Calculated properties

Ti2ZrN3 in C2/c, No. 15
functional: LAK
near-Fermi-level density of states (DOS, window half-width ≈ 0.4 eV): 0.426 states/eV per atom

MnAl6 in Cmcm, +2.25% biaxial strain in the (001) plane
functional: GGA-PBE
near-Fermi-level density of states (DOS, window half-width ≈ 0.4 eV): 0.356 states/eV per atom
E_strain: 9.662 meV atom⁻¹
average in-plane stress (σxx + σyy)/2 (tensile > 0): 4.281 GPa

W3Ti3C5 in Cm, No. 8, (001) in-plane biaxial strain of +2.4%, no out-of-plane cell relaxation
functional: optB88-vdW
near-Fermi-level density of states (DOS, window half-width ≈ 0.4 eV): 0.385 states/eV per atom

NbHf3S8 in P2/m, No. 10, [010] axis strained by +3%, remaining dimensions unchanged
functional: r2SCAN+D3(BJ)
remark: doubtful
near-Fermi-level density of states (DOS, window half-width ≈ 0.4 eV): 0.258 states/eV per atom

WHf3O8 in Amm2, No. 38
functional: PW91
remark: doubtful
near-Fermi-level density of states (DOS, window half-width ≈ 0.4 eV): 0.359 states/eV per atom

Fe6ZrSi6 in Cmmm, No. 65
functional: r²SCAN
near-Fermi-level density of states (DOS, window half-width ≈ 0.4 eV): 0.670 states/eV per atom
largest atomic spin magnetic moment: 2.005 Bohr magnetons

As2AlB3N6 in P3m1, No. 156, at 2 gigapascals
functional: PBEsol+D3(BJ)
near-Fermi-level density of states (DOS, window half-width ≈ 0.4 eV): 0.186 states/eV per atom

GePtS2Se2 in P3m1, No. 156, +3% (0001) biaxial strain
functional: PBE+rVV10L
remark: doubtful: the average over energy may be far from the value at the Fermi level itself, and can even change the other way
near-Fermi-level density of states (DOS, window half-width ≈ 0.4 eV): 0.212 states/eV per atom

V2MnCuTe7 in C2, No. 5
functional: GGA-PBEsol
near-Fermi-level density of states (DOS, window half-width ≈ 0.4 eV): 0.653 states/eV per atom
spin polarization P close to the Fermi level: 3.41 %
largest atomic spin magnetic moment: 3.330 Bohr magnetons

La-123 (Cu3LaBa2O7), (001) in-plane biaxial strain of +3%, no out-of-plane cell relaxation
functional: GGA-PBEsol
remark: doubtful
near-Fermi-level density of states (DOS, window half-width ≈ 0.4 eV): 0.412 states/eV per atom
E_strain: 22.34 meV atom⁻¹

C14 Laves phase TiFe2 in P63/mmc
functional: GGA-PBE
remark: doubtful
near-Fermi-level density of states (DOS, window half-width ≈ 0.4 eV): 1.109 states/eV per atom
spin polarization P close to the Fermi level: -7.80 %
largest atomic spin magnetic moment: 1.558 Bohr magnetons
experiment: ordered moment = 1.4 μB (for Fe, the largest, on the 6h site, at 4 K)

WTiCo2O8 in Amm2, No. 38
functional: GGA-PBEsol
remark: not the ground state
near-Fermi-level density of states (DOS, window half-width ≈ 0.4 eV): 0.546 states/eV per atom
spin polarization P close to the Fermi level: -50.42 %
largest atomic spin magnetic moment: 2.778 Bohr magnetons

NiPd4Pt3Si8 in Pm, No. 6, at 3 gigapascals
functional: GGA-PBE
near-Fermi-level density of states (DOS, window half-width ≈ 0.4 eV): 0.255 states/eV per atom

cubic Sn3Y
functional: GGA-PBE
remark: doubtful
near-Fermi-level density of states (DOS, window half-width ≈ 0.4 eV): 0.457 states/eV per atom

SnMn3C in P-4m2, No. 115
functional: optB88-vdW
near-Fermi-level density of states (DOS, window half-width ≈ 0.4 eV): 0.951 states/eV per atom
largest atomic spin magnetic moment: 2.241 Bohr magnetons
experiment: SnMn3C (cubic antiperovskite, Pm-3m): ordered moment = 2.4 μB (powder, for Mn, neutron diffraction)

Ta2NbWCo12 in I4/mmm, +0.8% biaxial strain in the (001) plane
functional: rev-vdW-DF2
near-Fermi-level density of states (DOS, window half-width ≈ 0.4 eV): 0.977 states/eV per atom

MoTiN2 in C2/m, No. 12
functional: GGA-PBE
near-Fermi-level density of states (DOS, window half-width ≈ 0.4 eV): 0.360 states/eV per atom

NbW2TiS8 in P3m1, No. 156, (0001) in-plane biaxial strain of +2%, no out-of-plane cell relaxation
functional: PBE+D3(BJ)
near-Fermi-level density of states (DOS, window half-width ≈ 0.4 eV): 0.313 states/eV per atom
E_strain: 10.87 meV atom⁻¹
average in-plane stress (σxx + σyy)/2 (tensile > 0): 4.928 GPa

Al2TiHf3C2 in P-3m1, No. 164
functional: rSCAN
near-Fermi-level density of states (DOS, window half-width ≈ 0.4 eV): 0.313 states/eV per atom

Ni2SeTe in P-4m2, No. 115
functional: GGA-PBEsol
near-Fermi-level density of states (DOS, window half-width ≈ 0.4 eV): 0.937 states/eV per atom

Co4Ge7Si in C2, No. 5
functional: LDA
near-Fermi-level density of states (DOS, window half-width ≈ 0.4 eV): 0.434 states/eV per atom

Hf4Ni7Ge6 in Im-3m, +3% biaxial strain in the (001) plane
functional: GGA-PBEsol
near-Fermi-level density of states (DOS, window half-width ≈ 0.4 eV): 0.718 states/eV per atom
E_strain: 17.96 meV atom⁻¹
average in-plane stress (σxx + σyy)/2 (tensile > 0): 6.716 GPa

Zn5MnO6 in P3m1, No. 156, +1.5% strain applied along the [11-20] axis
functional: GGA-PBE
near-Fermi-level density of states (DOS, window half-width ≈ 0.4 eV): 0.057 states/eV per atom
spin polarization P close to the Fermi level: 65.89 %
largest atomic spin magnetic moment: 4.320 Bohr magnetons
E_strain: 0.874 meV atom⁻¹
longitudinal stress in uniaxial tension (+) or compression (−): 1.569 GPa

beta-Cu2P2O7, -1% (100) biaxial strain
functional: GGA-PBEsol
remark: not the ground state
near-Fermi-level density of states (DOS, window half-width ≈ 0.4 eV): 0.176 states/eV per atom
spin polarization P close to the Fermi level: -18.88 %
largest atomic spin magnetic moment: 0.604 Bohr magnetons
E_strain: 1.551 meV atom⁻¹
average in-plane stress (σxx + σyy)/2 (tensile > 0): -1.901 GPa